DFT results

Crystal & Space group & Case & measured & Theory & Remark & Atomic volume [Å³ per atom] \\
\hline
Nb₆NiPt intermetallic & Pm-3, #200 & - & - & r²SCAN & - & 16.8 \\
NaAg2GeSi & I4mm & - & - & PET-OMat-S (machine-learned potential) & - & 20.5 \\
AlTaN₂O & P4mm, #99 & at a pressure of 10 GPa & - & HSE12s+SOC & - & 12.6 \\
zirconium tin selenide (Zr₂SnSe₆) & P-31m, #162 & - & - & r²SCAN+rVV10 & - & 26.3 \\
H₈Mn₃P₂O₁₂ & P2₁/c, #14 & - & - & r²SCAN+rVV10 & not the ground state & 9.1 \\
Ir7Hg & Fm-3m & -0.5% biaxial strain in the (111) plane & - & r²SCAN & - & 14.8 \\
calcium yttrium selenide (CaYSe₂) & R-3m, #166 & (0001) in-plane biaxial strain of +4.5% & - & PET-MAD-S 1.6 (machine-learned potential) & - & 26.1 \\
SnGa₂GeP₄ & Fmm2, #42 & - & - & GGA-PBEsol & - & 20.8 \\
molybdenum copper boride (MoCu₂B₄) & Immm, #71 & uniaxial strain ε = +1.5% along [010] & - & PET-OMat-S (machine-learned potential) & - & 9.0 \\
FeGa₃ (iron trigallide) & P4₂/mnm, #136 & - & volume 16.07 Å³/atom (diffraction) & r²SCAN & - & 15.5 \\
Sn5Ge3O8 & P4mm & -0.75% biaxial strain in the (001) plane & - & rev-vdW-DF2 & - & 16.4 \\
C8H4As2 & P21/c & - & - & HSE06+D3 & - & 15.7 \\